Simulation summary

crystal; space group; experiment; method; low-frequency dielectric constant
CaYB3O7; Cmm2; -; r2SCAN; 9.3
MgGa6Al5Nb3O24; Cm; -; r2SCAN; 19.7
trigonal RbLiMg₇Te₆Se₂; P3m1; -; HSEsol; 5.4
hexagonal lutetium orthoborate; P6̄2c; -; PBE0; 8.7
orthorhombic potassium lutetium double molybdate; Pbcn; -; r2SCAN; 10.2
monoclinic Cs₅Ta₂Nb₃O₁₀F₁₀; Pc; -; r2SCAN; 23.5
monoclinic SrCu₂Sn₂Te₄; Cm; -; r²SCAN+rVV10; 97.9
Ca3Ti2O7; Cmc21; static permittivity = 55 (ceramic, 298 K, at 1 MHz); r2SCAN; 68.2
Li6Mg3CrGe2O12; P1; -; r²SCAN+U, with HSE06's ε∞; 6.3
trigonal Ca₂TeF₂; P3̄m1; -; r2SCAN; 11.2
tetragonal Be₁₉CrO₂₀; P4̄m2; -; r²SCAN+U, with PBEsol+U's ε∞; 7.3
triclinic Tl₂Hg₄AlBr₃Cl₆; P1; -; HSEsol; 12.6
trigonal calcium metaniobate; P3̄; CaNb2O6 (Pbcn): static permittivity = 22.8 (298 K, component 11, at 5-500 kHz); r2SCAN; 20.2
triclinic Mn₆Ti₅Ge₇O₃₀; P1̄; -; r²SCAN+U, with HSE06's ε∞; 30.9
monoclinic SmY₂Ta₃O₁₂; P2/c; -; r2SCAN; 15.7
tetragonal La₂MoO₆; I4₁/acd; -; r²SCANh; 14.4
monoclinic PrNdW₂N₆; P2₁/m; -; r²SCANh; 20.8
orthorhombic lanthanum gadolinium oxide; Pna2₁; LaGdO3 (B-type monoclinic, C2/m): static permittivity = 21.5 (ceramic, 300 K, capacitance measurement); r²SCAN, with HSE06's ε∞; 40.2
YMg5Al9C10; Cm; -; r²SCANh; 22.1
orthorhombic MgBeSiO₄; Cmcm; -; r2SCAN; 7.2
monoclinic ordered W₁.₅Mo₁.₅S₁₀; Pm; -; r²SCAN+rVV10; 8.2
orthorhombic InGeSiP; Pmn2₁; -; r²SCAN+rVV10; 13.1
Sc2(CH2O2N)(OCN)(OH)3F; P1; -; HSE06; 7.1
monoclinic Sc₂Si₄O₁₁; C2/c; -; r2SCAN; 9.7
cubic dilithium oxide; Fm3̄m; static permittivity = 8.8 (polycrystal, 298 K); r2SCAN; 7.1
rhombohedral CdGaPS; R3m; -; r²SCANh; 10.0
triclinic ordered Hf₀.₇₅Zr₀.₂₅O₂; P1; -; r2SCAN; 22.6
rhombohedral sodium metaniobate; R3c; NaNbO3 (perovskite, Pbcm): static permittivity = 350; r2SCAN; 39.2
indium monoarsenide; -; static permittivity = 14 (zincblende); HSEsol; 14.7
rhombohedral sodium bismuth disulfide; R3̄m; -; r2SCAN; 50.2
monoclinic K₂Hf₃O₆(O₂); P2₁/m; -; r²SCAN0; 8.1
rhombohedral gallium orthovanadate; R3c; -; r2SCAN; 7.6